Computed values

DFT (PBE) gives TaVO₅ (I4mm, tetragonal) a volume of 17 Å3/atom. As measured, TaVO5 (Pnma) has a volume of 16.19 Å³/atom (diffraction).
PBE+D3 predicts that CdZn₂O₃ (Cm, monoclinic) (uniaxially strained by -1.5% along [100]) has a volume of 14 Å3/atom.
PBE+U predicts that Li6V2O7 (C2/m) has a volume of 9 Å3/atom.
DFT (PBEsol) gives NiAl2 (P-3m1) (-1.6% uniaxial strain along [0001]) a volume of 13 Å3/atom.
DFT (PBE) gives SnSi5 (P3m1) (+0.5% biaxial strain in the (0001) plane) a volume of 23 Å3/atom.
DFT (PBE) gives Fe₂IrNi₅ (I4/mmm, tetragonal) a volume of 12 Å3/atom.
optB86b-vdW predicts that MgY₂NiLi (Cmmm, orthorhombic) has a volume of 23 Å3/atom.
DFT-LDA predicts that Al₂CS (R3m, rhombohedral) has a volume of 15 Å3/atom.
DFT (r2SCAN) predicts that BAl3Sb4 (Pmm2) has a volume of 27 Å3/atom.
SevenNet-0 (machine-learned potential) gives Fe₃Co₃S₈ (R3̄m, rhombohedral) (ε_biax = +1.5% in the (0001) plane) a volume of 15 Å3/atom.
DFT (PBEsol) gives LaAl6 (P4/nbm) a volume of 20 Å3/atom.
DFT (PBEsol) predicts that ZrPtSi (F4̄3m, cubic) has a volume of 19 Å3/atom. When ZrPtSi (Pnma) is measured, the volume is 16.17 Å³/atom (295 K, diffraction).
PET-MAD-S 1.6 (machine-learned potential) predicts that Cu₂InGaO₄ (P2/m, monoclinic) (uniaxially strained by -3% along [100]) has a volume of 12 Å3/atom.
DFT (PBEsol) gives In₂TlScI₆ (Fm3̄m, cubic) (under 8 GPa pressure) a volume of 34 Å3/atom.
TPSS gives zirconium titanate (P4̄m2, tetragonal) (under 5 GPa pressure) a volume of 10 Å3/atom.
DFT (PBE) gives MoIr (R3̄m, rhombohedral) (ε_biax = +1.5% in the (0001) plane) a volume of 15 Å3/atom. Experiment gives unstrained MoIr (Pmma) a volume of 14.64 Å³/atom (diffraction).